* zinc-blende AlP in F-43m: PBEsol, at 300 K with vibrations, on the crystal relaxed again in that V/N 20.6 Å^3/atom
* geikielite (MgTiO3) in R-3, no. 148: DFT (PBEsol) V/N 10.2 Å^3/atom [lab value: volume = 10.25 Å³/atom (diffraction)]
* triclinic KSbSe2 in P-1, no. 2: vdW-DF-cx V/N 30.0 Å^3/atom [lab value: volume = 30.48 Å³/atom (diffraction)]
* β′-CuZn: HSEsol V/N 12.5 Å^3/atom [lab value: volume = 12.77 Å³/atom (diffraction)]